Simulation summary

formula	space group	case	theory	remark	result	measured
titanium orthosilicate (TiSiO$_{4}$)	I$\bar{4}$m2	-	GGA-PBEsol	-	calculated smallest direct gap 4.360 eV	-
face-centered cubic potassium	-	-	GGA-PBEsol	-	bulk modulus 4 GPa	K (bcc, Im-3m): bulk modulus = 3.18 GPa
α-germanium telluride	R3m	ε$_{biax}$ = -3% in the (0001) plane	GGA-PBEsol	-	shear modulus (Hill average) 33.72 GPa; Young's modulus (Hill average) 81.05 GPa; elastic constant C11 102.8 GPa; elastic constant C12 14.25 GPa; elastic constant C13 31.54 GPa; elastic constant C33 55.91 GPa	unstrained GeTe (R3m): shear modulus = 23.4 GPa (ultrasonic pulse-echo time of flight); unstrained GeTe (rhombohedral, R3m): Young's modulus = 58.5 GPa (ceramic, 300 K, derived from ultrasonic sound velocities)
W$_{2}$Al$_{3}$	I4/mmm	-	GGA-PBEsol	-	resistivity times mean free path, ρλ (in the basal plane) 11.35 10⁻¹⁶ Ω m²; resistivity times mean free path, ρλ (along c) 14.30 10⁻¹⁶ Ω m²; Poisson's ratio (Hill average) 0.325	-
TiNiSi	F$\bar{4}$3m	-	SCAN	-	energy of formation -0.85 eV per atom	-
alpha-germanium	-	at a pressure of 1.5 GPa	PET-OMAD-S (machine-learned potential)	-	bulk modulus 71 GPa	Ge (diamond, Fd-3m) at ambient pressure: bulk modulus = 77.2 GPa (298 K)
Zn$_{2}$STe	P$\bar{4}$m2	-	rev-vdW-DF2	-	mean electron mass 0.11 electron masses	-
Mg$_{2}$Cd	Fm$\bar{3}$m	-	LDA	-	density of states within about 0.2 eV of the Fermi level 0.478 states/eV per atom; mean Fermi velocity 9.479 10⁵ m/s; Drude plasma energy (mean over directions) 7.279 eV; resistivity times mean free path, ρλ (mean over directions) 9.727 10⁻¹⁶ Ω m²	-
PtAg2	P-3m1	-	GGA-PBEsol	-	volume 15.9 Å³ per atom	-
galena (lead sulfide)	Fm$\bar{3}$m	-	GGA-PBEsol	-	lattice constant a 5.898 Å; density 7.747 g/cm³; mean distance to the nearest neighbour 2.949 Å	a = 5.92 Å (galena), density = 7.5 g/cm³ (cubic)
rock-salt zirconium carbide	Fm$\bar{3}$m	-	GGA-PBEsol	-	density of states within about 0.2 eV of the Fermi level 0.153 states/eV per atom; mean Fermi velocity 5.603 10⁵ m/s; Drude plasma energy (mean over directions) 3.216 eV; resistivity times mean free path, ρλ (mean over directions) 30.28 10⁻¹⁶ Ω m²	-
TaNbRu$_{2}$	P4/mmm	-	GGA-PBEsol	-	bulk modulus 255 GPa	-
Zr$_{2}$Ni	I4/mcm	at a pressure of 3 GPa	GGA-PBEsol	-	lattice constant a 6.382 Å; lattice constant c 5.097 Å; density 7.716 g/cm³; mean distance to the nearest neighbour 2.655 Å; shortest distance from Ni to its first shell of neighbours 2.548 Å; longest distance from Ni to its first shell of neighbours 2.708 Å	Zr2Ni (I4/mcm) at ambient pressure: density = 7.234 g/cm³ (single crystal, 293 K); Zr2Ni (I4/mcm) at ambient pressure: a = 6.487, c = 5.266 Å (diffraction)
LiCu2Zn	Fm-3m	-	r²SCAN	-	calculated band gap 0.00 eV	-
GeSiC$_{2}$	R3m	ε$_{biax}$ = +0.8% in the (0001) plane	GGA-PBE	-	volume 12.1 Å³ per atom	-
fluorite-type CoSi2	Fm-3m	-1% uniaxial strain along [110]	GGA-PBEsol	-	density 5.118 g/cm³; mean distance to the nearest neighbour 2.295 Å; shortest distance from Si to its first shell of neighbours 2.295 Å; longest distance from Si to its first shell of neighbours 2.301 Å; mean transverse strain 0.332 %	unstrained CoSi2 (cubic, Fm-3m): density = 4.9 g/cm³ (298 K)
Ti3Ta3Al2	R32	-	r²SCAN	-	elastic constant C33 192.1 GPa; elastic constant C44 67.46 GPa; Poisson's ratio (Hill average) 0.340; longitudinal speed of sound in a polycrystal 4.895 km/s; transverse speed of sound in a polycrystal 2.410 km/s; elastic Debye temperature 313.7 K	-
B2 PdCu	Pm-3m	+1% uniaxial strain along [110]	GGA-PBEsol	doubtful	density of states within about 0.2 eV of the Fermi level 0.719 states/eV per atom	-
HfNbCN	P3m1	-	PET-MAD-S 1.6 (machine-learned potential)	-	volume 11.4 Å³ per atom	-
rock-salt rubidium bromide	Fm$\bar{3}$m	-	LDA	-	Poisson's ratio (Hill average) 0.308; longitudinal speed of sound in a polycrystal 2.819 km/s; transverse speed of sound in a polycrystal 1.485 km/s; elastic Debye temperature 148.4 K	Poisson's ratio = 0.298 (rock salt, single crystal, 295 K, Hill average of single-crystal constants, ultrasonic pulse), longitudinal speed of sound = 2.58 km/s (B1, polycrystal), transverse speed of sound = 1.403 km/s (isotropic speed), Debye temperature = 128.5 K (NaCl structure, from elastic constants, zero pressure)
LiZnN	F-43m	-	B3LYP	-	calculated smallest direct gap 2.439 eV	band gap = 1.98 eV (photoacoustic spectroscopy)
rock-salt barium selenide	-	at a pressure of 3 GPa	GGA-PBEsol	-	lattice constant a 6.411 Å; density 5.453 g/cm³; mean distance to the nearest neighbour 3.205 Å; shortest distance from Se to its first shell of neighbours 3.205 Å; longest distance from Se to its first shell of neighbours 3.205 Å; change in volume -6.236 %	BaSe (B1, Fm-3m) at ambient pressure: density = 5.02 g/cm³; BaSe (Fm-3m) at ambient pressure: a = 6.6 Å
BeZnSeTe	P3m1	ε$_{biax}$ = -1% in the (0001) plane	optB86b-vdW+U	-	energy relative to the unstrained cell 1.911 meV/atom; mean in-plane stress, positive in tension -1.372 GPa	-
AlB2-type ZrB2	P6/mmm	-	GGA-PBEsol	-	volume 10.1 Å³ per atom	volume = 10.18 Å³/atom (diffraction)
MgHgS2	P-4m2	-3% uniaxial strain along [001]	GW (G0W0 from PBE)	-	calculated band gap 1.99 eV	-
molybdenum diboride (MoB$_{2}$)	P6$_{3}$/mmc	-	PET-OMAD-S (machine-learned potential)	-	volume 9.3 Å³ per atom	MoB2 (P6/mmm): volume = 8.14 Å³/atom (diffraction)
NaLi$_{2}$Sb	Fm$\bar{3}$m	-	GGA-PBEsol	-	lattice constant a 6.774 Å; density 3.389 g/cm³; mean distance to the nearest neighbour 2.933 Å	-
HfZrC$_{2}$	P4/mmm	-	GGA-PBE	-	volume 12.8 Å³ per atom	-
PbSnS2	R-3m	-	GGA-PBEsol	-	lattice constant a 4.116 Å; lattice constant c 20.17 Å; density 6.563 g/cm³; mean distance to the nearest neighbour 2.894 Å	PbSnS2 (teallite, Pnma): density = 6.36 g/cm³ (measured specific gravity)
MgLi$_{2}$O$_{2}$	P$\bar{3}$m1	-	PBE+D3(BJ)	-	volume 8.3 Å³ per atom	-
ZrGeSb	P4/nmm	at the lattice parameters of TiGeSb	r²SCAN	-	density of states within about 0.2 eV of the Fermi level 0.277 states/eV per atom; Drude plasma energy (mean over directions) 4.754 eV; Drude plasma energy (in the basal plane) 5.550 eV; Drude plasma energy (along c) 2.493 eV; resistivity times mean free path, ρλ (mean over directions) 17.39 10⁻¹⁶ Ω m²; resistivity times mean free path, ρλ (in the basal plane) 12.79 10⁻¹⁶ Ω m²	-
YGaN2	P-4m2	-3% biaxial strain in the (001) plane	GGA-PBEsol	-	strain normal to the (001) plane 3.808 %	-